First-principles data

Compound, Space group, System, Method, Remark, Result, lab value
α-Al2O3, R-3c, on the r2SCAN structure, an optimally tuned hybrid, -, computed direct gap Eg^dir 9.85 eV, "band gap = 8.8 eV (α, direct)"
β-brass (CuZn), Pm-3m, -, rVV10, -, incompressibility 114 GPa, bulk modulus = 116.2 GPa (from measured elastic constants)
ordered chalcopyrite P2SnZn, -, -, vdW-DF-cx, without LO-TO splitting, top zone-centre optical mode 349 cm-1, -
BN, No. 216, -, r2SCAN0, -, shear modulus (isotropic average) 425 GPa; polycrystalline Young's modulus E 950 GPa; effective isotropic Poisson ratio 0.118; C11 866 GPa; C12 189 GPa; C13 189 GPa, "shear modulus = 405 GPa (cubic (c-BN)), Young's modulus = 900 GPa (cubic, polycrystal, 298 K, binderless sintered, grain size 2-12 um), Poisson's ratio = 0.12 (single crystal, dense-aggregate value from single-crystal elastic constants), C11 = 820 GPa (cubic (c-BN)), C12 = 190 GPa (cubic, 298 K)"
chalcopyrite-type Sb2SnZn, -, -, PBEsol, -, E_f -0.01 eV per atom, -
L12 LuPt3, -, -, BEEF-vdW, -, mean atomic volume 17.4 Å³ per atom, volume = 16.33 Å³/atom (diffraction)
orthorhombic PdSe2, Pbca, -, r2SCAN, -, highest vibrational frequency at Γ including longitudinal-transverse optical splitting 266 cm-1, -
B2 RuTi, -, -, PBE+D3, -, mean atomic volume 14.1 Å³ per atom, volume = 14.42 Å³/atom (diffraction)
MnGeP2, I-42d, -, PBE, -, mean atomic volume 20.4 Å³ per atom, -
Br2Mg, No. 164, -, PBE+D3, -, computed band gap 4.37 eV, band gap = 8.2 eV
cubic Laves phase Fe2Lu, -, -, r2SCAN0, -, spin moment per Lu atom 0.57 Bohr magnetons; spin moment per Fe atom 3.16 Bohr magnetons, "ordered moment = 1.7 μB (C15 cubic Laves, for Fe, neutron diffraction)"
Li2O, Fm-3m, -, vdW-DF2, -, shear modulus (isotropic average) 69.3 GPa; polycrystalline Young's modulus E 161 GPa; effective isotropic Poisson ratio 0.163; C11 204 GPa; C12 17.6 GPa; C13 17.6 GPa, "Young's modulus = 140 GPa (ceramic), C11 = 216 GPa, C12 = 25 GPa"